Calculated properties

We ran r2SCAN+rVV10 on LiNbO3-type MnSnO3 ((0001) plane strained biaxially by +2%) and found that its computed smallest valence-to-conduction band gap at the same k-point is 0.272 eV.
We ran GGA-PBEsol on Cs2Te3 in Cmc2_1 (strained +1.5% in shear between [100] and [010]) and found that its computed smallest valence-to-conduction band gap at the same k-point is 0.518 eV.
When MgZn3S2Se2 in P3m1 is calculated with PBEsol+D3, the computed energy gap is 1.8 eV.
When VCr2MoN4 in Pmm2 is calculated with SevenNet-0 (machine-learned potential) (remark: without LO-TO splitting), the highest Γ-point phonon frequency is 661 cm⁻¹.
We ran r²SCAN on MnFePt2 in Pmmm (remark: not the ground state) and found that its DOS within ~0.2 eV of EF is 0.518 states/eV per atom, its average vF is 5.081 10⁵ m/s, its spin polarisation near the Fermi level is -44.98 % and its largest single-site spin moment (m_max) is 4.000 Bohr magnetons.
When PdCo3Si4 in Pm is calculated with GFN1-xTB (tight binding) (remark: without LO-TO splitting), the highest Γ-point phonon frequency is 409 cm⁻¹.
We ran GGA-PBEsol on BiGaPAs in P3m1 and found that its density is 5.921 g/cm³, its average nearest-neighbor distance is 2.509 angstrom, its cell length a is 3.915 angstrom, its c is 8.124 angstrom and its average Bi-site bond length (4 nearest neighbors) is 2.896 angstrom.
When Cs2LiIrC6N6 in Fm-3m is calculated with GLLB-SC, the electron band mass is 1.55 m_e.
We ran GGA-PBE on Ni4ZnO5 in Immm (remark: doubtful) and found that its total magnetic moment per atom is 0.8 μ_B/atom.
We ran PET-OMat-S (machine-learned potential) on Ba2LaRuO6 in R-3 (at 1.5 GPa) and found that its volume per atom is 16 Å^3/atom. In experiments on Ba2LaRuO6 (P-1) at ambient pressure, the volume is 15.59 Å³/atom (diffraction).
We ran HSE06@PBE on hexagonal ZnTe in P6_3mc and found that its computed smallest valence-to-conduction band gap at the same k-point is 2.223 eV. In experiments on ZnTe (P63mc), the band gap is 2.3 eV (nanostructure, micro-photoluminescence of single nanowires at room temperature).
When CaMnS2 in R3m is calculated with LDA (remark: not the ground state), the volume per atom is 24 Å^3/atom.
When GaAlN2 in P3m1 (+2% [0001] uniaxial strain) is calculated with GGA-PBEsol, the cell length a is 3.135 angstrom, the c is 5.197 angstrom, the density is 4.683 g/cm³, the average nearest-neighbor distance is 1.918 angstrom, the minimum first-shell distance around N is 1.909 angstrom and the distance from N to its farthest first-shell neighbor is 1.980 angstrom.
We ran PW91 on InAlP2 in P-4m2 ((001) plane strained biaxially by +1.6%) and found that its volume per atom is 24 Å^3/atom.
We ran r²SCAN on GaAlNP in P3m1 (under biaxial strain of +1.6% in the (0001) plane, other dimensions fixed) and found that its lowest optical phonon frequency at Γ (imaginary shown as negative) is 81.03 cm⁻¹.
When SiSSe in P3m1 (using the GeSSe cell parameters) is calculated with PBE+D3(BJ), the modulus of rigidity (Hill average) is 25.00 GPa, the Hill-averaged Young's modulus is 58.34 GPa, the elastic stiffness constant C11 is 123.1 GPa, the elastic stiffness constant C12 is 26.96 GPa and the elastic stiffness constant C13 is 4.77 GPa.
When BaHfTi2O7 in Imma (at 8 GPa) is calculated with GGA-PBEsol, the direction-averaged hole mass mh (harmonic mean) is 0.726 m_e.
We ran GGA-PBE on NbPbS2 in P6_3/mmc and found that its modulus of rigidity (Hill average) is 26.42 GPa, its Hill-averaged Young's modulus is 70.55 GPa, its elastic stiffness constant C11 is 144.9 GPa, its elastic stiffness constant C12 is 47.61 GPa, its elastic stiffness constant C13 is 21.56 GPa and its elastic stiffness constant C33 is 170.2 GPa.
When YSc2In2N5 in R3m is calculated with GGA-PBEsol, the electron band mass is 0.35 m_e.
We ran GGA-PBE on rock-salt NaBr in Fm-3m and found that its volume per atom is 27 Å^3/atom. Measurements on NaBr (Fm-3m) find a volume of 26.65 Å³/atom (305 K, diffraction).
When C11b HfPd2 ((001) plane strained biaxially by +2.4%) is calculated with GGA-PBE, the DOS within ~0.2 eV of EF is 0.600 states/eV per atom, the average vF is 4.226 10⁵ m/s, the strain energy is 13.75 meV atom⁻¹ and the mean in-plane normal stress in the tension-positive convention is 5.520 GPa.
When HgMgSnSe2S2 in C2 is calculated with PET-OMAD-S (machine-learned potential), the volume per atom is 27 Å^3/atom.
When cubic SrTiO3 is calculated with GGA-PBEsol, the volume per atom is 12 Å^3/atom. As measured, SrTiO3 (Pm-3m) has a volume of 11.85 Å³/atom (diffraction).
We ran GGA-PBE on LuCu6Al6 in Immm ((001) plane strained biaxially by +1.6%) and found that its cell length a is 5.158 angstrom, its b-axis length is 8.712 angstrom, its c is 8.636 angstrom, its density is 6.146 g/cm³, its average nearest-neighbor distance is 2.604 angstrom and its minimum first-shell distance around Cu is 2.520 angstrom.